rhombohedral PbSnSe₂ (R3̄m)
functional: PET-OMat-S (machine-learned potential)
volume: 29 Å³/atom

hexagonal Ti₃Al (P6₃/mmc)
functional: EAM (force field)
volume: 17 Å³/atom
expt.: volume = 16.72 Å³/atom (300 K, diffraction)

Zr2Zn3 (P4/mbm)
functional: MACE-MPA-0 (machine-learned potential)
volume: 18 Å³/atom

monoclinic Y₃Ga₂SnGe (Cm)
functional: HSEsol
volume: 23 Å³/atom

monoclinic TiSnSe₄ (P2/c)
functional: rVV10
remark: doubtful: it relaxed to a cell whose proportions differ from the given one's by over 8%
volume: 25 Å³/atom

orthorhombic Pd₅AgAu₂ (Cmmm)
functional: PBEsol
volume: 15 Å³/atom

trigonal CoCuSnBi (P3m1)
functional: PBEsol
volume: 18 Å³/atom

tetragonal HfZr₃Au₂ (P4mm)
functional: r2SCAN
volume: 21 Å³/atom

rhombohedral PdAuBi₆ (R3̄)
functional: PBEsol
volume: 27 Å³/atom

orthorhombic Pb₃Se₂S (Cmcm)
functional: HSE06
volume: 29 Å³/atom

rhombohedral Zr₆InC (R3̄)
functional: r2SCAN
volume: 21 Å³/atom

orthorhombic CdHg₂SSe₂ (Cmc2₁)
functional: PBEsol
volume: 28 Å³/atom

monoclinic Pt₂PdGe (C2/m)
functional: HSE06
volume: 15 Å³/atom

Mo (Im-3m)
functional: LDA
volume: 15 Å³/atom
expt.: volume = 15.59 Å³/atom (diffraction)

hexagonal RhPdAs (P6̄2m)
functional: MACE-MPA-0 (machine-learned potential)
volume: 15 Å³/atom

tetragonal Y₃RuNi₂ (P4/mmm)
functional: r2SCAN
volume: 19 Å³/atom

monoclinic Hf₄ZrC₂N₃ (C2/m)
functional: r2SCAN
volume: 12 Å³/atom

monoclinic K₂CdGeSe₃S (Cm)
functional: PET-OMat-S (machine-learned potential)
volume: 28 Å³/atom

orthorhombic RbKMg₆Cd₂P₆ (Fmm2)
functional: LDA
volume: 23 Å³/atom

tetragonal Y₄Pt₄GaSn (P4/m)
functional: PBEsol
volume: 21 Å³/atom

orthorhombic Sc₃AgRh₂Ge₃ (Amm2)
functional: HSE06
volume: 17 Å³/atom

cubic TiMnFeAl (F4̄3m)
functional: PBEsol
volume: 12 Å³/atom

tetragonal Sr₂PdAg (P4/mmm)
functional: PET-OMAD-S (machine-learned potential)
volume: 26 Å³/atom

Mg2Cd3S4Se (R3m)
functional: r2SCAN
volume: 25 Å³/atom

tetragonal BaSr₂In₃ (P4/mmm)
functional: r2SCAN
volume: 35 Å³/atom

monoclinic V₂OH₂F₂ (C2/c)
functional: PBEsol
volume: 11 Å³/atom

monoclinic Fe₅Pb (P2/m)
functional: PBEsol
volume: 13 Å³/atom

orthorhombic Cu₂CdAlTe₄ (Fmm2)
functional: PBEsol
volume: 28 Å³/atom

tetragonal TaTi₃Mo₂ (P4/mmm)
functional: PBEsol
volume: 16 Å³/atom

CaZn3In (Fmm2)
functional: SevenNet-0 (machine-learned potential)
volume: 21 Å³/atom

orthorhombic Li₂SrAsH (Cmcm)
functional: HSE06
volume: 17 Å³/atom

monoclinic Y₂PdAuAl₄ (Pm)
functional: PET-MAD-S 1.6 (machine-learned potential)
volume: 19 Å³/atom